Simulation summary

crystal & space group & case & functional & remark & result & experiment \\
\hline
As₄GeSTe₆ & No. 164 & +1.5% isotropic strain within the (0001) plane & r2SCAN+rVV10 & - & lattice constant a 4.073 Å; lattice constant c 22.66 Å; density 5.967 g/cm³; mean distance to the nearest neighbour 2.843 Å; shortest distance from Te to its first shell of neighbours 2.827 Å; longest distance from Te to its first shell of neighbours 3.002 Å & - \\
ferroelectric orthorhombic zirconium dioxide & - & - & HSE06 hybrid DFT & - & lattice constant a 5.269 Å; lattice constant b 5.061 Å; lattice constant c 5.086 Å; density 6.035 g/cm³; mean distance to the nearest neighbour 2.066 Å; shortest distance from Zr to its first shell of neighbours 2.036 Å & a = 5.26, b = 5.068, c = 5.077 Å (diffraction, on the paper's own axes); ZrO2 (phase not stated): density 5.7 g/cm³ (298 K) \\
V2IrNi2Si4 & P3m1 & +1% uniaxial strain along [0001] & DFT (PBEsol) & - & lattice constant a 3.814 Å; lattice constant c 10.09 Å; density 6.848 g/cm³; mean distance to the nearest neighbour 2.366 Å; shortest distance from Ni to its first shell of neighbours 2.339 Å; longest distance from Ni to its first shell of neighbours 2.437 Å & - \\
MgRuCo2C & P4/mmm & +3% biaxial strain in the (001) plane & DFT (PBEsol) & - & lattice constant a 3.888 Å; lattice constant c 3.927 Å; density 7.139 g/cm³; mean distance to the nearest neighbour 2.109 Å; shortest distance from Ru to its first shell of neighbours 1.964 Å; longest distance from Ru to its first shell of neighbours 1.964 Å & - \\
AlH₆Lu & No. 166 & P = 6 GPa & HSE06 hybrid DFT & - & lattice constant a 6.004 Å; lattice constant c 5.805 Å; density 5.718 g/cm³; mean distance to the nearest neighbour 1.745 Å; shortest distance from Lu to its first shell of neighbours 2.180 Å; longest distance from Lu to its first shell of neighbours 2.232 Å & - \\
B₂Ba₃Cr₃O₁₂ & No. 189 & - & PBE+U & - & lattice constant a 8.800 Å; lattice constant c 3.789 Å & - \\
Ni₇Pd₅Sc₂Ti₂ & No. 121 & -1.5% isotropic strain within the (001) plane & r2SCAN meta-GGA & - & lattice constant a 5.236 Å; lattice constant c 15.39 Å; density 8.880 g/cm³; mean distance to the nearest neighbour 2.602 Å; shortest distance from Ni to its first shell of neighbours 2.586 Å; longest distance from Ni to its first shell of neighbours 2.735 Å & - \\
Ga₃Hf₂ & No. 63 & - & DFT (PBEsol) & - & lattice constant a 3.313 Å; lattice constant b 25.23 Å; lattice constant c 4.173 Å; density 10.78 g/cm³; mean distance to the nearest neighbour 2.615 Å & - \\
D022 ZrAl3 & I4/mmm & - & r2SCAN meta-GGA & - & lattice constant a 3.942 Å; lattice constant c 8.968 Å; density 4.102 g/cm³; mean distance to the nearest neighbour 2.788 Å & ZrAl3 (tetragonal, I4/mmm): density 4.1 g/cm³ \\
Al₂B₅GaN₈ & No. 156 & - & r2SCAN+D3(BJ) & - & lattice constant a 2.729 Å; lattice constant c 26.91 Å; density 2.773 g/cm³; mean distance to the nearest neighbour 1.612 Å & - \\
Cl₆KNa₂Y & No. 146 & -1.5% isotropic strain within the (0001) plane & HSE06 hybrid DFT & - & lattice constant a 7.047 Å; lattice constant c 19.80 Å; density 2.263 g/cm³; mean distance to the nearest neighbour 2.710 Å; shortest distance from Y to its first shell of neighbours 2.643 Å; longest distance from Y to its first shell of neighbours 2.645 Å & - \\
BiSe₃Te & No. 11 & P = 6 GPa & r2SCAN meta-GGA & - & lattice constant a 6.492 Å; lattice constant b 3.836 Å; lattice constant c 10.54 Å; density 7.260 g/cm³; mean distance to the nearest neighbour 2.719 Å; mean distance from the Bi site to its 5 nearest neighbours 2.853 Å & - \\
Nb2Pd4InGa & Pmmm & - & r2SCAN meta-GGA & - & lattice constant a 2.902 Å; lattice constant b 5.853 Å; lattice constant c 7.548 Å; density 10.31 g/cm³; mean distance to the nearest neighbour 2.755 Å; shortest distance from Nb to its first shell of neighbours 2.821 Å & - \\
Hf4C2AsSe & P-6m2 & -2.25% biaxial strain in the (0001) plane & r2SCAN meta-GGA & - & lattice constant a 3.350 Å; lattice constant c 12.59 Å; density 12.11 g/cm³; mean distance to the nearest neighbour 2.395 Å; shortest distance from Se to its first shell of neighbours 2.743 Å; longest distance from Se to its first shell of neighbours 2.743 Å & - \\
AsBrCd₃Cl₂ & No. 6 & - & DFT (PBEsol) & - & lattice constant a 7.011 Å; lattice constant b 4.453 Å; lattice constant c 7.399 Å; density 4.070 g/cm³; mean distance to the nearest neighbour 2.562 Å; β of the conventional cell 96.13 ° & - \\
MnO₆PbTe & No. 149 & - & r2SCAN meta-GGA & not the ground state & lattice constant a 5.098 Å; lattice constant c 5.436 Å; density 6.592 g/cm³; mean distance to the nearest neighbour 1.980 Å & a = 5.101 Å (powder X-ray diffraction); MnO6PbTe (kuranakhite): density 6.7 g/cm³ (X-ray density) \\
HfRu2Cu & P4/mmm & - & r2SCAN meta-GGA & - & lattice constant a 3.916 Å; lattice constant c 3.800 Å; density 12.66 g/cm³; mean distance to the nearest neighbour 2.728 Å; shortest distance from Ru to its first shell of neighbours 2.728 Å; longest distance from Ru to its first shell of neighbours 2.769 Å & - \\
SnO (tin monoxide) & No. 64 & P = 4 GPa & HSE06+D3 & - & lattice constant a 4.492 Å; lattice constant b 4.963 Å; lattice constant c 11.44 Å; density 7.015 g/cm³; mean distance to the nearest neighbour 2.127 Å; shortest distance from Sn to its first shell of neighbours 2.127 Å & SnO (cubic or tetragonal) at ambient pressure: density 6.446 g/cm³ \\
Sc2HfZr3Zn6 & I4mm & -2% biaxial strain in the (001) plane & r2SCAN meta-GGA & - & lattice constant a 4.574 Å; lattice constant c 20.70 Å; density 7.163 g/cm³; mean distance to the nearest neighbour 2.845 Å; shortest distance from Zr to its first shell of neighbours 2.858 Å; longest distance from Zr to its first shell of neighbours 2.906 Å & - \\
36H-silicon carbide & - & - & HSE06 hybrid DFT & - & lattice constant a 3.074 Å; lattice constant c 90.47 Å; density 3.238 g/cm³; mean distance to the nearest neighbour 1.882 Å; shortest distance from Si to its first shell of neighbours 1.881 Å; longest distance from Si to its first shell of neighbours 1.890 Å & a = 3.078, c = 90.65 Å (diffraction); SiC (alpha, P63mc): density 3.15 g/cm³ (single crystal) \\
Mo₂S₈SnZr & No. 10 & P = 4 GPa & r2SCAN+rVV10 & - & lattice constant a 5.921 Å; lattice constant b 3.428 Å; lattice constant c 11.12 Å; density 4.842 g/cm³; mean distance to the nearest neighbour 2.472 Å & - \\
Au₄HfScSi₂ & No. 38 & -2.4% isotropic strain within the (001) plane & r2SCAN meta-GGA & - & lattice constant a 6.817 Å; lattice constant b 3.930 Å; lattice constant c 10.18 Å; density 13.00 g/cm³; mean distance to the nearest neighbour 2.605 Å; shortest distance from Si to its first shell of neighbours 2.511 Å & - \\
Co₇Nb₆ mu phase & - & P = 10 GPa & r2SCAN meta-GGA & - & lattice constant a 4.798 Å; lattice constant c 25.37 Å; density 9.551 g/cm³; mean distance to the nearest neighbour 2.478 Å; shortest distance from Co to its first shell of neighbours 2.357 Å; longest distance from Co to its first shell of neighbours 2.888 Å & - \\
Mg2Sc6N & Fm-3m & - & DFT (PBEsol) & - & lattice constant a 9.048 Å; density 2.980 g/cm³; mean distance to the nearest neighbour 2.418 Å & - \\
Ag₃P₁₁ & No. 8 & -1% isotropic strain within the (100) plane & r2SCAN meta-GGA & - & lattice constant a 13.03 Å; lattice constant b 7.499 Å; lattice constant c 6.559 Å; density 3.914 g/cm³; mean distance to the nearest neighbour 2.245 Å; shortest distance from P to its first shell of neighbours 2.172 Å & unstrained Ag3P11 (monoclinic, Cm): density 3.88 g/cm³ (X-ray density, X-ray diffraction) \\
S₆Sn₅Te₄ & No. 156 & +1.6% isotropic strain within the (0001) plane & r2SCAN+D3(BJ) & - & lattice constant a 3.892 Å; lattice constant c 30.82 Å; density 5.325 g/cm³; mean distance to the nearest neighbour 2.712 Å; shortest distance from Te to its first shell of neighbours 2.886 Å; longest distance from Te to its first shell of neighbours 2.895 Å & - \\
ZrWCoSi2 & I-4m2 & -1.5% biaxial strain in the (001) plane & DFT (PBEsol) & - & lattice constant a 3.676 Å; lattice constant c 10.88 Å; density 8.808 g/cm³; mean distance to the nearest neighbour 2.458 Å; shortest distance from Zr to its first shell of neighbours 2.844 Å; longest distance from Zr to its first shell of neighbours 2.844 Å & - \\
Ge3SnSe2Te2 & P4mm & +1.6% uniaxial strain along [110] & HSE06 hybrid DFT & - & lattice constant a 4.206 Å; lattice constant c 12.03 Å; density 5.850 g/cm³; mean distance to the nearest neighbour 2.711 Å; shortest distance from Sn to its first shell of neighbours 2.963 Å; longest distance from Sn to its first shell of neighbours 3.146 Å & - \\
TaTi₅ & No. 189 & - & r2SCAN meta-GGA & - & lattice constant a 5.077 Å; lattice constant c 4.700 Å; density 6.653 g/cm³; mean distance to the nearest neighbour 2.892 Å & - \\
Hf₂S₂Se₄Sn & No. 156 & P = 3 GPa & HSE06+D3 & - & lattice constant a 3.666 Å; lattice constant c 17.52 Å; density 6.971 g/cm³; mean distance to the nearest neighbour 2.596 Å; shortest distance from Hf to its first shell of neighbours 2.525 Å; longest distance from Hf to its first shell of neighbours 2.647 Å & - \\
Nb₅Ta₄ & No. 164 & - & r2SCAN meta-GGA & - & lattice constant a 4.677 Å; lattice constant c 8.558 Å; density 12.17 g/cm³; mean distance to the nearest neighbour 2.838 Å & - \\
Cu₂ZnSnS₄ (CZTS) & No. 5 & - & r2SCAN meta-GGA & - & lattice constant a 7.653 Å; lattice constant b 10.82 Å; lattice constant c 5.412 Å; density 4.604 g/cm³; mean distance to the nearest neighbour 2.322 Å & Cu2ZnSnS4 (tetragonal): density 4.49 g/cm³ (directly measured) \\